## Co2Fe8Si (#12), (100) facet
r2SCAN meta-GGA results
surface energy: 2.66 J/m²

## Zn2AgBO4 (#31), non-spin-polarized
r2SCANh results
calculated least direct gap: 2.83 eV
density: 6.24 g/cm³

## InScTe3 (#12), (20-1) facet
r2SCAN meta-GGA results
surface energy: 0.12 J/m²

## CoCaSi2O6 pyroxene
HSE06, on the structure from r2SCAN+U, of the electrons alone, at long wavelengths results
refractive index: 1.737
birefringence: 0.034

## Bi2Cd2K (#129)
r2SCAN+rVV10 results
bulk modulus: 37 GPa

## Rh2Se3 (#60)
r2SCAN+rVV10 results
net magnetic moment: 0.00 μB per atom

## SnGa4Sb2Te (#121)
Boltzmann equation in r2SCAN+rVV10 results
share of the lattice thermal conductivity that is tunnelling between modes at 300 K by the Boltzmann equation in r2SCAN: 1.04 %
ratio of the best direction's lattice thermal conductivity to the worst's at 300 K by the Boltzmann equation in r2SCAN: 1.12
lattice thermal conductivity in its worst direction at 300 K by the Boltzmann equation in r2SCAN: 13.39 W/(m K)
mean width of the phonons, as a share of their frequency, at 300 K by the Boltzmann equation in r2SCAN: 0.74 %
mean lattice thermal conductivity at 300 K by the Boltzmann equation in r2SCAN: 14.43 W/(m K)
mean lattice thermal conductivity in r2SCAN with dispersion forces at 300 K in grains of 20 nm: 2.83 W/(m K)

## In2SnO5 (Cmcm)
r2SCANh results
remark: without LO-TO splitting
highest zone-center phonon frequency: 775 cm⁻¹

## Sr5BaO6 (#12)
r2SCAN meta-GGA results
shear modulus: 54 GPa
Young's modulus: 135 GPa

## La4GeP2 (#122)
r2SCAN, from the optical spectrum results
plasma energy of the free electrons: 2.09 eV

## AlCa2O4 (#139), (001) facet
r2SCAN meta-GGA results
work function: 4.84 eV

## CdMgSi2P4 (#82)
perturbation theory (r2SCAN) results
electronic permittivity, as AMSET was given it: 8.6

## Ga3Y (#194)
phonons alone in r2SCAN, at 300 K results
mean free path of electrons at 300 K: 11.0 nm
phonon-limited resistivity at 300 K: 19.06 μΩ cm

## Mg3ZnTe4 (P-43m)
r2SCAN+rVV10, from the elastic constants results
longitudinal sound speed of a polycrystal: 3.83 km/s
shear sound speed of a polycrystal: 1.89 km/s
Debye temperature from the elastic constants: 197 K

## AlHg2CuSe4 (#82)
Boltzmann equation in r2SCAN+rVV10 results
share of the lattice thermal conductivity that is tunnelling between modes at 300 K by the Boltzmann equation in r2SCAN: 14.00 %
ratio of the best direction's lattice thermal conductivity to the worst's at 300 K by the Boltzmann equation in r2SCAN: 1.04
lattice thermal conductivity in its worst direction at 300 K by the Boltzmann equation in r2SCAN: 0.66 W/(m K)
mean width of the phonons, as a share of their frequency, at 300 K by the Boltzmann equation in r2SCAN: 5.30 %
mean lattice thermal conductivity at 300 K by the Boltzmann equation in r2SCAN: 0.68 W/(m K)

## Cd3Sc9O2 (#164)
r2SCAN meta-GGA results
calculated band gap: 0.00 eV

## Be3Ni2Zr (#191)
r2SCAN+rVV10, from the optical spectrum results
plasma energy of the free electrons: 4.85 eV

## AgHg2InSe4 (I-42m), (001) surface
r2SCAN+rVV10 results
surface energy: 0.24 J/m²

## TaKOBr4 (#5)
HSE06 hybrid DFT results
calculated band gap: 3.29 eV

## ZnNa2GeO4 (#7)
HISS results
calculated band gap by HISS: 5.54 eV
calculated excess of the least direct gap over the band gap by HISS: 0.02 eV

## W3TiP4 (#6), (101) facet
r2SCAN meta-GGA results
surface energy: 1.63 J/m²

## BeCu8 (#139)
r2SCAN meta-GGA results
formation energy: 0.00 eV per atom

## RuLa2LiO6 (#14), (100) facet
r2SCAN meta-GGA results
surface energy: 1.06 J/m²

## tetragonal YPO4
HSE06 hybrid DFT results
volume: 12.0 Å³ per atom
observed: volume 11.90 Å³/atom (diffraction)